Computed values

Calculations on Ge5Si (P-3m1) with PW91 yield a volume per atom of 23.5 Å3/atom. With PBE, we obtain for CrCo2BSi (Cmcm) a volume per atom of 10.3 Å3/atom. Calculations on cubic perovskite BaBiO3 with RPBE yield a volume per atom of 17.7 Å3/atom. Experimentally, BaBiO3 (C2/m) has a volume of 16.51 Å³/atom (diffraction). Calculations on WVO4 (Cmmm) with PBE yield a volume per atom of 10.9 Å3/atom. Calculations on orthorhombic indium gallium aluminum antimonide (InGaAl2Sb4) (Pmm2) (at 4 GPa) with PBEsol yield a volume per atom of 28.4 Å3/atom. Calculations on orthorhombic lithium scandium hafnium oxide (LiScHf2O6) (Pmm2) with MACE-MPA-0 (machine-learned potential) yield a volume per atom of 14.2 Å3/atom. With PET-OMAD-S (machine-learned potential), we obtain for orthorhombic TlInSeTe (Ima2) ((010)-plane biaxial strain: +2%) a volume per atom of 30.2 Å3/atom. With MACE-MPA-0 (machine-learned potential), we obtain for Cd3Zn3S5Se (P3m1) a volume per atom of 23.7 Å3/atom.